zinc-blende GaP in F-43m, +1.5% shear strain between [110] and [001]
functional: PBEsol+D3(BJ)
computed energy gap: 1.40 eV
experiment: unstrained GaP (zinc blende, F-43m): band gap = 2.26 eV (indirect)

K2TeCl6 in P21/c
functional: HSEsol
computed energy gap: 3.62 eV

InAl3AsSb3 in Cm
functional: PBEsol
computed energy gap: 0.32 eV

cristobalite-type AlPO₄ in I4̄, tetragonal, keeping the AlAsO₄ lattice
functional: PBE+D3(BJ)
computed energy gap: 5.62 eV
experiment: unstrained AlPO4 (phase not stated): optical gap = 8.1 eV

NaCl-type GaN
functional: revPBE
computed energy gap: 0.49 eV
experiment: GaN (adamantine): band gap = 3.4 eV (300 K)

zinc-blende CdS in F4̄3m, cubic
functional: HSE06@PBE
computed energy gap: 1.91 eV
experiment: band gap = 2.41 eV (cubic)

tetragonal lead hafnium titanium oxide (Pb₂HfTiO₆) in P4/mmm, tetragonal
functional: rSCAN
computed energy gap: 1.97 eV

GeSi3O8 in C2, -1.6% uniaxial strain along [010]
functional: HSE06@PBE
computed energy gap: 6.84 eV

monoclinic Ga₆Se₅S in Cm, monoclinic
functional: HSE06@PBE
computed energy gap: 1.83 eV

hexagonal niobium platinum silicide (NbPt₆Si₆) in P6/mmm, hexagonal, at 10 gigapascals
functional: PBEsol
computed energy gap: 0.00 eV

trigonal Sn₂S₂SeTe in P3m1, trigonal, P3m1 ordering, 10% unlike pairs
functional: PBEsol+D3
computed energy gap: 0.00 eV

trigonal In₄TeSeS₂ in P3m1, trigonal, P3m1 ordering, 25% unlike pairs
functional: HSE06@PBE
computed energy gap: 0.71 eV

tetragonal PbTiO₃ in P4mm, tetragonal, under uniaxial strain of -1.6% in the [001] direction
functional: HSE06
computed energy gap: 3.17 eV

TiTe2 in P63/mmc, on the lattice of MoTe2
functional: r²SCAN+rVV10
computed energy gap: 0.00 eV
experiment: unstrained TiTe2 (P-3m1): band gap = 0 eV (metallic, no gap)

monoclinic Ta₂W₃ intermetallic in C2/m, monoclinic
functional: r2SCAN
computed energy gap: 0.00 eV

tetragonal magnesium bismuth selenide (Mg₄Bi₂Se) in P4/mmm, tetragonal
functional: PBEsol+SOC
computed energy gap: 0.00 eV

hexagonal lanthanum oxide (La₂O₃) in P6/mmm, hexagonal
functional: HSE06@PBE
computed energy gap: 2.90 eV
experiment: La2O3 (P-3m1): band gap = 6.0 eV (indirect, approximate)

orthorhombic CaH₂
functional: PBE0@PBE
computed energy gap: 4.89 eV

h-WO₃ in P6/mmm, hexagonal
functional: r2SCAN
computed energy gap: 0.97 eV
experiment: WO3 (hexagonal, P6/mmm): optical gap = 3.17 eV (nanostructure, hydrothermal nanosheet film grown with 20% ethanol, UV-Vis Tauc plot)

monoclinic magnesium cadmium mercury telluride (Mg₂CdHgTe₄) in Cm, monoclinic
functional: HSE06@PBE
computed energy gap: 1.61 eV

RbPt2S3 in R-3m
functional: rSCAN
computed energy gap: 1.43 eV

hexagonal tungsten molybdenum nitride (WMo₃N₄) in P6₃mc, hexagonal, at 5 gigapascals
functional: r2SCAN
computed energy gap: 0.00 eV

MgZnO2 in Cm, -1% biaxial strain in the (010) plane
functional: PBEsol
computed energy gap: 1.79 eV
experiment: MgZnO2 (alloy, P63mc): band gap = 4.5 eV (film)

alpha-NaFeO2-type LiNiO₂
functional: PW91
computed energy gap: 0.00 eV
experiment: band gap = 0.4 eV (powder)